First-principles data

Formula  Space group  System  Functional  Average volume per atom [Å3/atom]  observed
hexagonal Ru$_3$MgLa$_2$  P6$_3$/mmc, hexagonal  -  r2SCAN  20.0  -
cubic TlLiK$_2$Cl$_6$  Fm$\bar{3}$m, cubic  -  r2SCAN+rVV10  25.9  -
Li2MnOS  Pmma  -  r2SCAN  12.2  -
tetragonal Fe$_2$LaSi$_2$  I4/mmm, tetragonal  no spin  r2SCAN  16.3  -
rhombohedral Tl$_2$ZrB$_2$O$_6$  R$\bar{3}$, rhombohedral  no spin  r2SCAN+rVV10  19.1  -
BaReO3Cl3  P21  -  r2SCAN+rVV10  21.8  -
Ca2EuTaO6  R-3  -  r2SCAN  13.8  -
BaSrGe2O6  Fm-3m  -  r2SCAN  11.6  -
SrZnBiH  P3m1  -  HSE06  22.6  -
jacutingaite-type Pd$_2$HgSe$_3$  -  -  r2SCAN  21.2  -
SmReB2  Pnma  -  r2SCAN  13.1  -
Cs2SrV4O12  P4/mmm  -  PBE  19.2  volume = 18.41 Å³/atom (diffraction)
tetragonal FeMn  P4/mmm, tetragonal  -  PBE  11.1  -
orthorhombic BiF$_3$  Pnma, orthorhombic  -  r2SCAN  13.9  BiF3 (Fm-3m): volume = 12.10 Å³/atom (295 K, diffraction)
orthorhombic PaInF$_6$  Cmme, orthorhombic  -  r2SCAN  17.8  -
hexagonal AgKS  P$\bar{6}$m2, hexagonal  -  HSEsol  24.5  -
(C2H8N)2(Br2)Br2  C2/m  -  r2SCAN+D4  12.6  -
tetragonal Pt$_5$CuO$_8$  P$\bar{4}$m2, tetragonal  -  r2SCAN  12.2  -
tetragonal Ga$_2$Au$_2$La  P4/nmm, tetragonal  no spin  r2SCAN  20.8  -
orthorhombic AuBaSeF  Cmme, orthorhombic  -  HSE06  23.9  -
orthorhombic CrLaOTe$_2$  Pnma, orthorhombic  -  r2SCAN  23.2  -
orthorhombic ThBiKS$_4$  Pmc2$_1$, orthorhombic  -  r2SCAN+rVV10  27.3  -
orthorhombic BeTaP  Pnma, orthorhombic  -  r2SCAN  12.5  -
cubic Ni$_3$Sb$_2$S$_2$  I2$_1$3, cubic  -  r2SCAN  17.2  -
rhombohedral PbF$_3$  R$\bar{3}$, rhombohedral  -  r2SCAN+rVV10  16.9  -
monoclinic CdNa$_2$S$_2$  P2$_1$/c, monoclinic  -  r2SCAN  23.4  -
orthorhombic Pd$_2$YSi  Pnma, orthorhombic  -  PBE  17.8  -
hexagonal MnCs$_3$S$_4$  P$\bar{6}$, hexagonal  -  r2SCAN+rVV10  34.6  -
trigonal Sc$_2$CaI$_6$  P312, trigonal  -  r2SCAN+rVV10  36.5  -
monoclinic RhNi$_3$Th$_4$  P2$_1$/m, monoclinic  -  PBEsol  21.0  -
orthorhombic ZrScLiO$_4$  Pmc2$_1$, orthorhombic  -  r2SCAN  11.9  -
hexagonal RbBrCl$_2$  P6$_2$22, hexagonal  -  r2SCAN  34.9  -